Calculated properties

BaCaAuAs (space group F-43m)
functional: r2SCAN+D3(BJ)
calculated electronic band gap: 0.7 eV

MnTeF (space group P3m1)
functional: r2SCAN
remark: not the ground state
calculated electronic band gap: 0.0 eV

LiYRhSb (space group F-43m)
functional: LDA
calculated electronic band gap: 0.9 eV

Zn4S3O (space group P-43m)
functional: LDA (VWN)
calculated electronic band gap: 0.9 eV

Mg2AgSb (space group Fm-3m)
functional: sX-LDA
calculated electronic band gap: 0.0 eV

WTeO6 (space group R-3)
functional: TASK
calculated electronic band gap: 2.7 eV

Sc2BiSbSe4Te2 (space group Cm)
functional: PBEsol0
calculated electronic band gap: 1.8 eV

Ti2Pt2GeSi (space group R3m)
functional: HSE06
calculated electronic band gap: 1.7 eV

CsVOBrCl3 (space group P1), +2% biaxial strain in the (100) plane, other dimensions held
functional: OFR2
calculated electronic band gap: 1.1 eV

ZrNbSe4 (space group I-4m2), -0.5% uniaxial strain along [001]
functional: LDA
calculated electronic band gap: 0.0 eV

Heusler YCu2In (space group Fm-3m)
functional: HSE06
calculated electronic band gap: 0.0 eV

Rb4Ta3NbO12 (space group Im-3m), on the lattice of K4Ta3NbO12
functional: HISS
calculated electronic band gap: 4.0 eV

Y2Mn2FeCoGe4 (space group C222)
functional: HISS
calculated electronic band gap: 0.0 eV

NaCl-type SrSe
functional: B3PW91
calculated electronic band gap: 3.8 eV
experimental value: band gap 3.81 eV (NaCl structure, 2 K, indirect, X-Gamma)

CuAu-ordered Ga0.5Al0.5N, +2.25% shear strain between [100] and [001]
functional: HSE06
calculated electronic band gap: 4.1 eV

BaIn2O4 (space group P21/m)
functional: HISS+SOC
calculated electronic band gap: 4.7 eV
experimental value: BaIn2O4 (monoclinic, P21/c): band gap 2.8 eV (powder, diffuse reflectance)

Mg2ZnO3 (space group Cc), -1.2% biaxial strain in the (001) plane
functional: r2SCAN+D4
calculated electronic band gap: 3.1 eV

CmPt2 (space group Fd-3m)
functional: HSE06
calculated electronic band gap: 0.0 eV

CoNiAl2 (space group P4/mmm)
functional: LDA
calculated electronic band gap: 0.0 eV

RbBaAs (space group P4/nmm), on the lattice of RbBaSb
functional: DD-r2SCANH
calculated electronic band gap: 1.4 eV

La5Lu3O12 (space group Pm)
functional: HSE06
calculated electronic band gap: 3.7 eV

Ba2Zn3CdO6 (space group C2)
functional: GW (G0W0 from PBEsol)
calculated electronic band gap: 2.3 eV

Rh3Cu6InSn2 (space group C2/m), +1.5% shear strain between [010] and [100]
functional: optB86b-vdW
calculated electronic band gap: 0.0 eV

Ga2AlBP4 (space group P3m1)
functional: TPSSh
calculated electronic band gap: 1.4 eV

K4H4TeS3 (space group P1)
functional: PBE0
calculated electronic band gap: 2.8 eV

CaLaCu (space group Cmcm), on the lattice of CaLaNi
functional: vdW-DF-cx
calculated electronic band gap: 0.0 eV

CsCaCO3F (space group P-6m2), on the lattice of CsSrCO3F
functional: HSE06
calculated electronic band gap: 5.9 eV

Zr2AgAl (space group Cmmm)
functional: HSE06
calculated electronic band gap: 0.0 eV

Ti4ZrN4 (space group I4/m), -4.5% biaxial strain in the (001) plane
functional: HSE06
calculated electronic band gap: 0.0 eV

In2GaAsP2 (space group Cm)
functional: r2SCAN
calculated electronic band gap: 0.0 eV

MgZn3S2Se2 (space group R3m), -0.5% uniaxial strain along [0001]
functional: evGW0@r2SCAN
calculated electronic band gap: 3.1 eV

Li5NBr2 (space group Immm)
functional: PBEsol+D3(BJ)
calculated electronic band gap: 2.1 eV